Task: estimate the DFT-PBE result for Ba2PbZr3O9 [P4/mmm, tetragonal].
Answer: calculated minimum direct band gap 3.342 eV

Task: estimate the r2SCAN0 result for InSc2AlN4 [P-4m2, tetragonal] (+1.5% biaxial strain in the (001) plane).
Answer: calculated minimum direct band gap 3.987 eV

Task: estimate the DFT-PBEsol result for MoW2O9 [Cmmm, orthorhombic] (+3% uniaxial strain along [001], other dimensions held).
Answer: calculated minimum direct band gap 1.041 eV

Q: What does revTPSS give for Al7As4Sb3 [R3m, rhombohedral] (+1% biaxial strain in the (0001) plane)?
A: The calculated minimum direct band gap is 0.708 eV.

Q: What does DFT-PBE give for a 2D sheet of SnGeSeTe (-0.8% uniaxial strain in its plane, at right angles to a shortest lattice vector)?
A: The calculated minimum direct band gap is 0.733 eV.

Q: What does hybrid DFT (HSE06) give for HgS [P63mc, hexagonal]?
A: The calculated minimum direct band gap is 0.450 eV.
Measurements on HgS (α (cinnabar, hexagonal), P3121) find a band gap of 2.0 eV.

Q: What does optB86b-vdW give for MoCr2Si6 [C222] (+1% biaxial strain in the (010) plane)?
A: The calculated minimum direct band gap is 0.447 eV.

Q: What does rev-vdW-DF2 give for PbBr2 [Cmce, orthorhombic] (+0.5% biaxial strain in the (001) plane)?
A: The calculated minimum direct band gap is 2.449 eV.
When unstrained PbBr2 (Pnma) is measured, the optical gap is 3.93 eV (8 K, two-photon excitation spectroscopy).

Q: What does DFT-PBE give for CaPbTi2O5S [Amm2, orthorhombic] (at 5 GPa)?
A: The calculated minimum direct band gap is 1.838 eV.

Q: What does optB88-vdW give for HfSSe [P3m1, trigonal]?
A: The calculated minimum direct band gap is 1.666 eV.

Task: estimate the PBE0@PBE result for RbYCdN2 [P222, orthorhombic] (+1.2% biaxial strain in the (100) plane).
Answer: calculated minimum direct band gap 1.809 eV

Q: What does SCC-DFTB (tight binding) give for C [Fd-3m, cubic]?
A: The calculated minimum direct band gap is 6.935 eV.
Measurements on C (Fd-3m) find a smallest direct gap of 7.3 eV (diamond, 298 K).

Q: What does optB88-vdW give for Mg2Zn2S3Se [Amm2] (+1% biaxial strain in the (100) plane)?
A: The calculated minimum direct band gap is 2.033 eV.

Q: What does GFN1-xTB (tight binding) give for 27R-SiC [R3m, rhombohedral] (+1.5% uniaxial strain along [0001])?
A: The calculated minimum direct band gap is 3.098 eV.
As measured, unstrained SiC (3C, F-43m) has a smallest direct gap of 5.8 eV (X5v-X1c critical point transition, assigned with band calculation, reflectivity).

Q: What does GW (G₀W₀@PBE) give for ordered Ge0.5Si0.5O2 [Cmmm, orthorhombic] (-0.8% uniaxial strain along [100])?
A: The calculated minimum direct band gap is 5.610 eV.

Q: What does r2SCAN+rVV10 give for zinc-blende GaN [F-43m] (+2.4% uniaxial strain along [001])?
A: The calculated minimum direct band gap is 2.029 eV.
In the lab, unstrained GaN (zincblende, F-43m) shows a band gap of 3.28 eV.

Task: estimate the hybrid DFT (HSE06) result for MgGeZn2O4 [P3m1] (on the lattice of MgCdZn2O4).
Answer: calculated minimum direct band gap 2.473 eV

Q: What does GLLB-SC give for ordered ZnSe0.5Te0.5 [P3m1, trigonal] (-1.2% uniaxial strain along [0001])?
A: The calculated minimum direct band gap is 1.131 eV.
When unstrained ZnSe0.5Te0.5 (alloy, F-43m) is measured, the band gap is 2.12 eV.

Q: What does hybrid DFT (HSE06) give for TiSiO4 [Cmmm] (+1.6% biaxial strain in the (010) plane)?
A: The calculated minimum direct band gap is 2.597 eV.

Q: What does DFT-PBE give for ordered Sn0.75Si0.25O2 [P2, monoclinic] (+3% uniaxial strain along [100], other dimensions held)?
A: The calculated minimum direct band gap is 1.217 eV.

Task: estimate the DFT-PBEsol result for cubic CaZrO3 [Pm-3m, cubic].
Answer: calculated minimum direct band gap 3.570 eV

Task: estimate the DFT-PBE result for MgO [Fm-3m, cubic] (+1.5% uniaxial strain along [110], other dimensions held).
Answer: calculated minimum direct band gap 4.288 eV
Experimentally, unstrained MgO (cubic, Fm-3m) has a band gap of 7.5 eV.

Q: What does PBEsol+D3 give for KLaSn2O6 [Fm-3m, cubic]?
A: The calculated minimum direct band gap is 0.983 eV.

Q: What does hybrid DFT (HSE06) give for a 2D sheet of ordered WS1.5Se0.5?
A: The calculated minimum direct band gap is 2.390 eV.